Computed values

In2SbSe2 (space group #164) | hybrid DFT (HSE06) | computed least direct gap 0.72 eV | computed band gap with spin-orbit coupling 0.42 eV
Sc3SbO7 (space group C2221) | hybrid DFT (HSE06) | computed least direct gap 5.38 eV
AgCrP2S6 (space group #13) | hybrid DFT (HSE06) | computed least direct gap 2.35 eV [lab value: optical gap = 1.32 eV (300 K, absorption onset from transmission and reflection)]
CsCd2F5·2H2O (space group #71) | hybrid DFT (HSE06) | computed least direct gap 5.82 eV